Crystal & Symmetry & Case & experiment & Theory & Theoretical band gap [eV] \\
\hline
ordered Mg$_{0.5}$Cd$_{0.25}$Zn$_{0.25}$O & P3m1, no. 156 & - & - & HSE & 2.24 \\
WAlO$_{4}$ & C2/m, no. 12 & biaxially strained by +2.4% in the (001) plane, cell otherwise fixed & - & r²SCAN & 1.35 \\
CrAs$_{2}$ & Pnn2, no. 34 & - & - & PBEsol+DMFT & 0.00 \\
Zn3Ga2Se6 & R3 & -2% biaxial strain in the (10-10) plane & - & HSE & 2.25 \\
HoTlSe$_{2}$ & R$\bar{3}$m, no. 166 & - & - & GGA-PBEsol & 0.00 \\
CrCo$_{2}$Ge & P4/mmm, no. 123 & at p = 2 GPa & - & PBEsol+DMFT & 0.00 \\
TaVAl$_{6}$ & Cmmm, no. 65 & - & - & SCAN+rVV10 & 0.00 \\
orthorhombic antiperovskite Sr$_{3}$SiO & - & (001) plane strained biaxially by +2.4% & Sr3SiO (Pnma): optical gap = 0.84 eV (from a Tauc plot for a direct gap, at room temperature, by diffuse reflectance, on a pressed powder) & AM05 & 0.34 \\
MgMnF$_{6}$ & Fm$\bar{3}$m, no. 225 & ↑↓↑↓ spin order & - & HSE & 5.00 \\
Cu2SiS3 & Cc & on the lattice of Cu2SiSe3 & unstrained Cu2SiS3 (phase not stated): band gap = 2.56 eV & r2SCANh & 2.26 \\
cinnabar-type HgO & - & - & HgO (Pnma): band gap = 2.19 eV (powder, photoconductivity) & GW (G0W0 from HSE06) & 2.60 \\
Sc$_{2}$IrNi$_{2}$Pt & P$\bar{1}$, no. 2 & - & - & HSE12s & 0.00 \\